[r²SCAN+rVV10] CdO₂Sn [#74], fixed MgSnO₂ cell (remark: doubtful: the gap is so narrow that the bands may be crossed or inverted): calculated direct band gap = 0.621 eV
[RPBE] HfSiC2 [P3m1], on the lattice of TiSiC2: calculated direct band gap = 0.787 eV
[LAK] Se₂SnZn [#187]: calculated direct band gap = 1.520 eV
[GGA-PBE] BrHgPSr [#25]: calculated direct band gap = 0.991 eV
[GGA-PBEsol] B3 BeS, +1.5% strain applied along the [001] axis: calculated direct band gap = 5.497 eV
[HSE06@PBE] Br₄K₆O [#167]: calculated direct band gap = 3.247 eV
[HSE] BiCs₃ [#225]: calculated direct band gap = 1.160 eV
[mBJ] O₈SiZr₃ [#12]: calculated direct band gap = 3.719 eV
[r²SCAN] ZrSeTe [R3m] (remark: doubtful: the gap is so narrow that the bands may be crossed or inverted): calculated direct band gap = 0.817 eV
[PBE0@PBE] InPS₄ [#82], +1.5% strain applied along the [001] axis: calculated direct band gap = 4.274 eV; vs experiment: unstrained InPS4 (I-4): band gap = 3.44 eV
[LAK] GeO₆Sr₂Ti [#225], at p = 5 GPa: calculated direct band gap = 3.510 eV
[PBE+D3(BJ)] F₈HfSn [#3]: calculated direct band gap = 4.127 eV
[HSE06@PBE] Ba2InTaO6 [P4/mmm]: calculated direct band gap = 3.876 eV
[HSE06@PBE] ClRb [#221], +2.4% biaxial strain in (110), no Poisson relaxation: calculated direct band gap = 6.282 eV; vs experiment: unstrained ClRb (Fm-3m): band gap = 8.3 eV
[HSE06@PBE] MgO₄Zn₃ [#156], -0.5% biaxial strain parallel to (0001): calculated direct band gap = 2.996 eV; vs experiment: MgO4Zn3 (alloy, P63mc): band gap = 3.83 eV (film, optical absorption)
[RPBE] C₅PbSi₄ [#160], -2.4% biaxial strain parallel to (0001): calculated direct band gap = 0.495 eV